DFT results

| Crystal | Space group | Method | Volume per atom [Å3/atom] | observed |
|---|---|---|---|---|
| sinoite (disilicon dinitride oxide) | - | HSE06 | 11.9 | volume 11.82 Å³/atom (diffraction) |
| RuNi₃La₄ | Pmm2, no. 25 | r²SCAN | 22.8 | - |
| K₁₆Na₁₆PbO₄₈Te₁₅ | P3, no. 143 | r²SCAN | 17.8 | - |
| AuSi | Cmcm, no. 63 | r²SCAN+rVV10 | 20.7 | - |